Computed values

| Crystal | Symmetry | System | Functional | Remark | Result | experiment |
|---|---|---|---|---|---|---|
| orthorhombic OsB2 | Pmmn | neutral H interstitial, 24-atom cell | LDA | - | average DOS within approximately ±0.4 eV of the Fermi level 0.234 states/eV per atom | - |
| AgPd$_{3}$Zn$_{4}$ | R$\bar{3}$m, no. 166 | - | SevenNet-0 (machine-learned potential) | - | ΔH$_{f}$ -0.38 eV/atom | - |
| Zr2GeSi3N8 | Pm | - | GGA-PBEsol | - | maximum zone-centre phonon frequency ω$_{max}$ of the modelled cell 995.9 cm⁻¹ | - |
| TlMgCl$_{3}$ | P6$_{3}$/mmc, no. 194 | - | rSCAN | doubtful: it includes the strain energy of another functional's geometry | ΔH$_{f}$ -1.76 eV/atom | - |
| Ag3CuNi2Sn2 | Amm2 | neutral Cu vacancy, 32-atom cell, from the pure elements | GGA-PBEsol | - | formation energy 0.40 eV | - |
| Mo$_{2}$S$_{3}$Se | Cm, no. 8 | two-dimensional crystal, 1 layer | HSE06@PBE | - | calculated smallest direct gap 2.238 eV | - |
| WS$_{2}$ | P6$_{3}$/mmc, no. 194 | two-dimensional crystal, 2 layers | r²SCAN | - | ionisation energy 5.43 eV | WS2 (R3m): ionisation energy 5.74 eV (film, 1 layer) |
| ScGaN$_{2}$ | P3m1, no. 156 | - | GGA-PBE | - | calculated max. energy gap near E$_{F}$ 2.224 eV; calculated energy gap between occupied and unoccupied states 2.224 eV | - |